First-principles data

## rhombohedral ordered PbS0.6Se0.2Te0.2 (11-20) surface (R3m), 6.4 Å thick film
PW91 results
theoretical direct gap Eg,dir: 0.833 eV

## orthorhombic SrF2 (Pnma)
HSE06@PBE results
theoretical direct gap Eg,dir: 9.496 eV

## trigonal ordered HgS0.5Se0.5 (11-20) surface (P3m1), 6.5 Å thick film
GGA-PBE results
theoretical direct gap Eg,dir: 1.203 eV

## monoclinic BiSbSe3 (010) surface (Cc), 11.2 Å thick film
HSE06@PBE results
theoretical direct gap Eg,dir: 1.541 eV

## WMoSe4 (C2/m)
optB88-vdW results
theoretical direct gap Eg,dir: 1.223 eV
lab value: WMoSe4 (alloy, P63/mmc): smallest direct gap 1.56 eV (optical absorption at room temperature)

## monoclinic HfSSe (P2/m), two-dimensional (2D) nanosheet, 2 monolayers
GGA-PBEsol results
theoretical direct gap Eg,dir: 0.533 eV

## triclinic ordered Ga0.2Al0.8As0.2Sb0.8 (010) surface (P1), 6.5 Å thick film
HSE06@PBE results
theoretical direct gap Eg,dir: 0.889 eV

## GaAl2P3 (P3m1), (11-20) surface, 5.8 Å film
HSE06 hybrid DFT results
theoretical direct gap Eg,dir: 1.256 eV

## orthorhombic ordered MoS0.5Te1.5 (Pmc2_1), two-dimensional (2D) nanosheet, 2 monolayers
HSE06@PBE results
theoretical direct gap Eg,dir: 1.257 eV

## rock-salt TlBr (Fm-3m), (001) surface, 16.9 Å film
PBE0@PBE results
theoretical direct gap Eg,dir: 3.959 eV
lab value: bulk TlBr (CsCl structure, Pm-3m): smallest direct gap 3.02 eV (4.2 K, X6+ to X6-)

## rhombohedral CdCl2 (R-3m), two-dimensional (2D) nanosheet, 1 monolayer
vdW-DF-cx results
theoretical direct gap Eg,dir: 4.194 eV
lab value: bulk CdCl2 (R-3m): band gap 6.4 eV (single crystal, near-normal-incidence reflectance)

## BeZn2SSe2 (P3m1)
GGA-PBEsol results
theoretical direct gap Eg,dir: 1.885 eV